First-principles data

Calculations on La3Ga3Cr2O12 in Ia-3d (temperature: 600) with r2SCAN+U yield a share of the heat-carrying phonons' scattering that is by four-phonon collisions at 600 K by the Boltzmann equation in r2SCAN+U of 5.0 %. With hybrid DFT (HSE06), we obtain for HgCdSb2 in P212121 a calculated band gap of 0.3 eV. Calculations on InGaTe5 in I-4 (temperature: 600, carriers: electrons, doping: 19) with DFT (r2SCAN) yield a ratio of the best axis's peak power factor with electrons at 600 K by AMSET to the worst axis's at that doping of 1.7, a peak figure of merit with electrons at 600 K for an assumed lattice of 0.92, an electrons' deformation potential of 1.0 eV, an electronic permittivity, as AMSET was given it of 11.6, a static permittivity, as AMSET was given it of 21.7 and a polar phonon's effective energy of 17 meV. With hybrid DFT (HSE06), we obtain for MnAl3Si2As3Se in R3m a calculated least direct gap of 1.58 eV, a density of 3.60 g/cm³ and an energy above competing phases of 75 meV/atom. Calculations on layered lithium cobalt dioxide in R3̄m, #166 with DFT (r2SCAN) yield a bulk modulus of 164 GPa. As measured, it has a bulk modulus of 149.2 GPa. With DFT (r2SCAN), we obtain for SrLaAlO4 in P21/c (temperature: 300) a lattice thermal conductivity in its best direction at 300 K by the Boltzmann equation in r2SCAN of 2.94 W/(m K), a mean lattice thermal conductivity with one isotope of each element at 300 K by the Boltzmann equation in r2SCAN of 2.53 W/(m K), a share of the heat-carrying phonons' scattering that is by four-phonon collisions at 300 K by the Boltzmann equation in r2SCAN of 6.6 %, a free path beyond which half of the heat is carried at 300 K by the Boltzmann equation in r2SCAN of 22.1 nm, a lattice thermal conductivity along a at 300 K by the Boltzmann equation in r2SCAN of 2.33 W/(m K) and a lattice thermal conductivity along b at 300 K by the Boltzmann equation in r2SCAN of 2.94 W/(m K). When SrLaAlO4 (I4/mmm) is measured, the thermal conductivity is 6.1 W/(m K) (single crystal, Yb-doped laser crystal). With DFT (r2SCAN), we obtain for the (112̄0) facet of lutetium orthoborate in P6₃/m, #176 a surface energy of 1.3 J/m2. With HSE06+D3, we obtain for Li₅SrMgBi₂Sb in R3m, #160 a calculated band gap of 0.9 eV. With DFT (r2SCAN), we obtain for Zr₃SnO₈ in I4̄2m, #121 a volume of 11 Å³/atom. Calculations on Hg₂CdZnBr₈ in R3m, #160 with r2SCAN+rVV10 yield a magnetic moment of 0.0 μB/atom. With r2SCAN+U, we obtain for BaPb₃Fe₂Nb₂O₁₂ in P4₂nm, #102 a volume of 13 Å³/atom. Calculations on BaAl2VO6 in Cmc21 with r2SCAN+U yield a calculated band gap of 1.2 eV. With r2SCAN+U, we obtain for Na₂VO₃ in Cmc2₁, #36 (temperature: 300) (remark: without scattering by spins) a lattice thermal conductivity in its best direction at 300 K by the Boltzmann equation in r2SCAN+U of 4.51 W/(m K), a mean lattice thermal conductivity with one isotope of each element at 300 K by the Boltzmann equation in r2SCAN+U of 3.39 W/(m K), a lattice thermal conductivity along a at 300 K by the Boltzmann equation in r2SCAN+U of 2.68 W/(m K), a lattice thermal conductivity along b at 300 K by the Boltzmann equation in r2SCAN+U of 2.96 W/(m K) and a lattice thermal conductivity along c at 300 K by the Boltzmann equation in r2SCAN+U of 4.51 W/(m K). With hybrid DFT (HSE06), we obtain for barium copper tin selenide in Ama2, #40 a calculated least direct gap of 1.57 eV. In the lab, it shows a band gap of 1.72 eV (powder). Calculations on SrNb₂N₄ in Pnma, #62 with Meep, on r2SCAN with the gap of HSE06 yield a wire-grid extinction ratio at 193 nm of 31.3 dB and a wire-grid transmittance at 193 nm of 28 %. With r2SCAN, of the electrons alone, at long wavelengths, we obtain for Na2SnGeI3Br3 in P21/m a birefringence of 0.295 and a refractive index of 2.108.